{"compound": "CuAu-ordered CuInTe₂", "method": "HSE06", "theoretical band gap [eV]": 0.82, "lab value": "CuInTe2 (I-42d): band gap = 1.06 eV"}
{"compound": "SmNiB₄", "space_group": "Pbam", "method": "r2SCAN", "K0 [GPa]": 197}
{"compound": "Ti₂Nb₃W₅Si₈N₂₂", "space_group": "P6̄m2", "method": "r2SCAN", "D_calc [g/cm^3]": 7.30, "energy above the convex hull of competing phases [meV atom⁻¹]": 34, "atomization energy per atom [eV/atom]": 6.44, "DOS at EF [per eV per atom]": 0.10}
{"compound": "CrZr6I12", "space_group": "R-3", "system": "temperature: 900, bands: hse06, carriers: holes, doping: 19", "method": "strained cells' levels (r2SCAN, without spin-orbit coupling)", "hole deformation potential Ξh [eV]": 0.5}
{"compound": "InGeSiAs", "space_group": "Pmn2₁", "method": "r2SCAN+rVV10", "remark": "without LO-TO splitting", "highest-frequency Γ mode without LO–TO splitting [1/cm]": 398}
{"compound": "Hf₃TiNi₄Ge₄", "space_group": "P4̄3m", "system": "gap: HSE06, wavelength: 365, period: 100, width: 30, height: 130", "method": "r2SCAN with the gap of HSE06, with independent particles", "Re(ñ) of the film at 365 nm": 4.02, "optical constant k of the film at 365 nm": 2.49}
{"compound": "RbSmMo₂O₈", "space_group": "P3̄m1", "method": "a learned potential, harmonic, on a structure that the potential relaxed and DFT didn't", "lowest zone-center optical phonon frequency (MLIP, imaginary shown as negative) [1/cm]": 35, "MLIP highest zone-center phonon frequency without the non-analytical correction [1/cm]": 961, "lowest cell-doubling zone-boundary phonon frequency (MLIP, imaginary modes shown as negative) [1/cm]": -19, "imaginary soft-mode frequency from an ML potential (most negative value, 0 if none) [1/cm]": -19, "maximum phonon frequency (machine-learning potential) [1/cm]": 967}
{"compound": "Ca₂Mg₃ZnP₄", "space_group": "P3̄m1", "method": "r2SCANh, of the electrons alone, at long wavelengths", "double refraction": 0.033, "refractive index n": 2.695}
{"compound": "Sc3InO6", "space_group": "Ibca", "method": "r2SCAN", "modulus of elasticity in shear [GPa]": 78, "Young's modulus [GPa]": 204}
{"compound": "La₃PS₂", "space_group": "Immm", "method": "r2SCAN", "modulus of elasticity in shear [GPa]": 46, "Young's modulus [GPa]": 115}
{"compound": "Ra4PdPt4Cd", "space_group": "C2/m", "method": "PBEsol", "net magnetization [μB/atom]": 0.00}
{"compound": "orthorhombic LaP₅O₁₄", "method": "r2SCAN", "mean atomic volume [Å³/atom]": 13.4}
{"compound": "Be₁₈Si₅C₁₄", "space_group": "P4̄m2", "system": "(101)-oriented surface", "method": "r2SCAN", "remark": "may be polar", "E_surf [J/m²]": 2.55}
{"compound": "PbPt3O6", "space_group": "Cmmm", "method": "r2SCAN", "net magnetization [μB/atom]": 0.00}
{"compound": "CsRb₃Hf₄Ge₃O₁₆", "space_group": "P1", "method": "r2SCANh", "high-frequency relative permittivity": 2.50, "minimum optical phonon frequency at q = 0 [1/cm]": 22, "frequency of the highest optical mode at the Γ point (LO–TO splitting included) [1/cm]": 862}
{"compound": "K₃Bi₂InS₆", "space_group": "R3m", "method": "r2SCAN+rVV10", "D_calc [g/cm^3]": 4.30, "energy above the convex hull of competing phases [meV atom⁻¹]": 98, "atomization energy per atom [eV/atom]": 3.34}
{"compound": "LiZnInN₂", "space_group": "P4̄m2", "method": "HSE06", "theoretical band gap [eV]": 1.00}
{"compound": "PtSb₂Se₅", "space_group": "R3̄m", "method": "HSEsol", "net magnetization [μB/atom]": 0.00}
{"compound": "Sr₃Mg₂CdZn₃Sb₆", "space_group": "Cm", "method": "r2SCAN", "net magnetization [μB/atom]": 0.00}
{"compound": "SrAs₂Te₈Se₂", "space_group": "C222₁", "method": "HSEsol", "theoretical band gap [eV]": 0.86}
{"compound": "Ag2AlBO4", "space_group": "I-4", "method": "strained cells' levels (r2SCAN, without spin-orbit coupling)", "electron deformation potential [eV]": 4.2}
{"compound": "Ba₃N₂", "space_group": "R3̄c", "method": "HSE06", "theoretical direct gap Eg^dir [eV]": 0.89}
{"compound": "AgInSe2", "space_group": "Pmc21", "method": "r2SCAN+rVV10", "modulus of elasticity in shear [GPa]": 12, "Young's modulus [GPa]": 34}
{"compound": "GeSb2Te4", "space_group": "R3m", "method": "r2SCAN+rVV10", "ΔHf [eV/atom]": -0.10, "lab value": "GeSb2Te4 (phase not stated): formation enthalpy = -92 kJ/mol"}